First-principles data

Compound  Space group  System  Functional  Remark  Result  measured
ordered Ge$_{0.25}$Si$_{0.75}$  P3m1, No. 156  -  GFN1-xTB (tight binding)  without LO-TO splitting  highest Γ-point phonon frequency 445 1/cm  Ge0.25Si0.75 (diamond-type random alloy, Fd-3m): highest zone-centre phonon 502 cm⁻¹ (film, 300 K, Raman scattering)
WPd  P4/mmm  -  PBE  -  calculated E$_{gap}$ 0.0 eV  -
AuCu3O8  Amm2  at 8 GPa  LDA  -  DOS near E$_{F}$ (about ±0.4 eV) 0.655 states/eV per atom  -
NbSb$_{2}$  C2/m, No. 12  biaxially strained by -3.6% in the (010) plane, cell otherwise fixed  r²SCAN  -  DOS near E$_{F}$ (about ±0.2 eV) 0.140 states/eV per atom; strain-induced change in total energy 56.18 meV per atom; ⟨σ$_{∥}$⟩ (tension positive) -11.78 GPa  -